crystal; space group; system; method; remark; result; expt.
tetragonal Pt5InP; #123; -; PBE; -; "density 16.49 g/cm³; mean distance to the nearest neighbour 2.561 Å; lattice constant a 3.994 Å; lattice constant c 7.076 Å; mean distance from the Pt site to its first shell of neighbours 2.709 Å"; a = 3.95, c = 6.981 Å (powder, Rietveld refinement)
Si3Ge2Sn; Imm2; -; LDA; doubtful: it includes the strain energy of another functional's geometry; energy of formation 0.07 eV per atom; -
CuPt-ordered GaP0.5As0.5; -; -; PBEsol; -; theoretical band gap 0.96 eV; GaP0.5As0.5 (alloy, F-43m): band gap 2.0 eV (300 K)
trigonal Sr3ZrTi2O9; #164; biaxially strained by +1.5% in the (11-20) plane; B3LYP; -; theoretical smallest direct gap 4.146 eV; -
SrMgDySbO6; F-43m; -; SevenNet-0 (machine-learned potential); -; energy of formation -2.31 eV per atom; -
monoclinic HfZrTiSiO8; #3; biaxially strained by +2% in the (100) plane; r2SCAN; -; volume 12.1 Å³ per atom; -
cubic FePd; #221; -; AM05; not the ground state; net moment 1.70 μB per atom; FePd (disordered fcc, Fm-3m): saturation moment per atom 1.5 μB (298 K, atomically disordered)
rock-salt TlBr; #225; -1.2% [001] uniaxial strain; PBEsol; -; "energy relative to the unstrained cell 0.832 meV/atom; uniaxial stress, positive in tension -0.614 GPa"; -